With DFT-r2SCAN, we obtain for Zn2SeTe in R3m (+3% biaxial strain in the (0001) plane) a strain energy of 15.02 meV per atom and a direction-averaged in-plane stress σip (positive for tension) of 3.104 GPa.
Calculations on Ta3P5 in Cmcm (+3% biaxial strain in the (010) plane) with r²SCAN+SOC yield a DOS within ~0.4 eV of EF of 0.463 states/eV per atom.
Calculations on Ti6PtAs2 in #189 with PET-OMat-S (machine-learned potential) (remark: without LO-TO splitting) yield a highest Γ-point phonon frequency of 304 cm-1.
Calculations on BeCd4S2Se3 in #160 with r²SCAN+D3(BJ)-ATM (remark: doubtful: it includes the strain energy of another functional's geometry) yield a heat of formation of -0.7 eV/atom.
With DFT-r2SCAN, we obtain for MnZnSi in #139 a heat of formation of 0.1 eV/atom.
Calculations on gamma-tellurium(IV) oxide with DFT-HSE06 yield a calculated min. direct gap of 4.471 eV. In the lab, TeO2 (alpha-TeO2 (paratellurite), P41212) shows a smallest direct gap of 3.79 eV (powder, diffuse reflectance spectroscopy).
Calculations on Rb2NaRhH6 in #164 with MACE-MPA-0 (machine-learned potential) yield an atomic volume of 17 Å^3/atom.
With r²SCAN+D4, we obtain for SrAl2O4 in C2 (-1.5% biaxial strain in the (010) plane) an average electronic part of the relative permittivity of 2.766 and a directionally averaged long-wavelength refractive index of 1.663. As measured, unstrained SrAl2O4 (P21) has a refractive index of 1.663 (at 589 nm, greatest principal value).
Calculations on AgCd2AlSe4 in I-42m with DFT-PBEsol (remark: without LO-TO splitting) yield a highest Γ-point phonon frequency of 341 cm-1.
With TASK, we obtain for Sc2O in #186 a DOS within ~0.2 eV of EF of 0.823 states/eV per atom.
With HSEsol, we obtain for Hf3TaNi2 in #42 a calculated energy band gap of 0.0 eV.
Calculations on SrYPtGa in #38 with r²SCAN+SOC yield an atomic volume of 26 Å^3/atom.
With PBEsol on HSE06 bands+SOC, we obtain for CaZrN2 in #166 (remark: doubtful) a basal-plane hole mobility at 300 K of 191.9 cm2/V·s, a μh (∥ c, 300 K) of 98.66 cm2/V·s, a hole mobility at 300 K averaged over directions in the strained plane of 191.9 cm2/V·s and a hole mobility perpendicular to the strained plane at 300 K of 98.66 cm2/V·s.
With HSE06+D3(BJ), we obtain for SnTiTe4 in #10 an atomic volume of 28 Å^3/atom.
With DFT-HSE06, we obtain for Ga5P4Sb in #8 a calculated energy band gap of 1.5 eV.
Calculations on ZnScAsSe in R3m with DFT-PBEsol yield a CBM effective mass of 0.18 m_e.
With mBEEF, we obtain for TiTa2NbC4 in #123 a heat of formation of -0.7 eV/atom.
Calculations on Rh2In2Sn in #164 with MS-PBEl yield a calculated energy band gap of 0.0 eV.
Calculations on Mn2GaSi in P4/mmm with DFT-HSE06 yield a calculated energy band gap of 0.0 eV.
Calculations on rhombohedral elemental bismuth in #166 (+0.8% biaxial strain in the (11-20) plane) with DFT-HSE06 yield a lowest zone-center optical phonon frequency (negative if imaginary) of 92.23 cm-1.
Calculations on Na2Ga2S2TeSe in Pm with DFT-HSE06 yield a calculated min. direct gap of 2.085 eV.
Calculations on TaNb3 in P2/m (on the lattice of TaMo3) with DFT-PBEsol yield a DOS within ~0.2 eV of EF of 1.296 states/eV per atom, an unscreened plasma energy averaged over polarisation directions of 9.317 eV and a ρ × λ (directional average) of 3.927 10⁻¹⁶ Ω m².
Calculations on Hf2ZrPd3Zn6 in Imm2 with DFT-r2SCAN yield a heat of formation of -0.5 eV/atom.
Calculations on Ag2YBiTe4 in P2/m with DFT-PBEsol (remark: without LO-TO splitting) yield a highest Γ-point phonon frequency of 153 cm-1.